DFT results

compound; symmetry; case; expt.; functional; remark; result
titanium carbide; P6₃mc; -; TiC (Fm-3m): volume = 10.13 Å³/atom (diffraction); DFT (PBEsol); -; V/N 11.5 Å^3/atom
Cu₃Co; Pmm2; -; -; PET-OMat-S (machine-learned potential); -; B0 155 GPa
ordered Sn₀.₅Ge₀.₅; P6₃/mmc; -; -; DFT (PBE); -; heat of formation 0.20 eV atom⁻¹
La₂TiNbO₇; Ama2; -; -; MACE-MPA-0 (machine-learned potential); -; softest optical mode frequency at q = 0 (negative if unstable) 61.87 cm⁻¹
strontiofluorite (strontium fluoride); -; +1.5% biaxial strain in the (001) plane; -; hybrid DFT (HSE06); -; calculated minimum vertical band gap 8.714 eV
Sn2Mo2S7Se; P3m1; +1% uniaxial strain along [11-20]; -; PBE+D3(BJ); -; "unit cell dimension a 3.369 angstrom; cell parameter along the c axis 24.09 angstrom; ρ 5.106 g/cm3; mean nearest-neighbor separation 2.511 angstrom; shortest Mo nearest-neighbour distance 2.450 angstrom; longest center-to-vertex distance in the Mo coordination polyhedron 2.463 angstrom"
SrAg₂ZrSe₄; Cmm2; -; -; DFT (r2SCAN); doubtful: it relaxed to a cell whose proportions differ from the given one's by over 8%; softest optical mode frequency at q = 0 (negative if unstable) 38.75 cm⁻¹
Mn₂Fe₃Co₃; Pmm2; -; -; DFT (r2SCAN); doubtful: it includes the strain energy of another functional's geometry; heat of formation 0.43 eV atom⁻¹
Cu₃Si₄O₁₂; Im3̄; -; -; r2SCAN+rVV10; doubtful: it includes the strain energy of another functional's geometry; heat of formation -2.04 eV atom⁻¹
MoNbN₂; P321; -; -; DFT (PBEsol); -; "ρ 8.259 g/cm3; mean nearest-neighbor separation 2.041 angstrom; unit cell dimension a 5.137 angstrom; cell parameter along the c axis 5.724 angstrom; d_avg (Mo site to first-shell neighbours) 2.106 angstrom"
Mn6Ni2CN; P4/mmm; -; -; DFT (PBE); -; heat of formation -0.07 eV atom⁻¹
ReSSe; P3m1; -; -; PBE+D3(BJ); -; "DOS within ~0.4 eV of EF 0.685 states/eV per atom; Hill-averaged shear modulus GH 35.01 GPa; VRH-averaged elastic modulus E 84.91 GPa; c11 128.5 GPa; c12 1.98 GPa; c13 29.60 GPa"